Simulation summary

Crystal & Symmetry & Theory & Result & observed \\
\hline
half-Heusler CoZrSb & F$\bar{4}$3m, no. 216 & HSEsol & a 5.982 Å & a = 6.074 Å (300 K, powder XRD) \\
argyrodite-type Ag$_7$AsS$_6$ & - & SCAN & a 10.477 Å & a = 10.475 Å (diffraction) \\
theta-Al$_{13}$Fe$_4$ & C2/m, no. 12 & AM05 & heat of formation -0.3 eV/atom & - \\
Eu3Fe5O12 & Ia-3d & r2SCAN+U & net spin moment 0.7 μ_B/atom & saturation moment per atom 0.139 μB (garnet, 0 K) \\
GaF3 & R-3c & r2SCAN-L & volume 12 Å3/atom & volume 11.77 Å³/atom (293 K, diffraction) \\
cubic perovskite ZrBaO$_3$ & - & PBE0 & highest zone-centre mode frequency (LO/TO splitting included) 697 cm^-1 & - \\
strontium hexaferrite (Fe$_{12}$SrO$_{19}$) & - & r2SCAN+U & a 5.901 Å; c-axis lattice parameter 23.041 Å & a = 5.86, c = 23.03 Å (magnetoplumbite, 298 K) \\
B1 LaSe & - & MACE-MPA-0 (a learned potential that was trained on PBE), at its own relaxed structure and not DFT's & volume 28 Å3/atom & volume 27.60 Å³/atom (diffraction) \\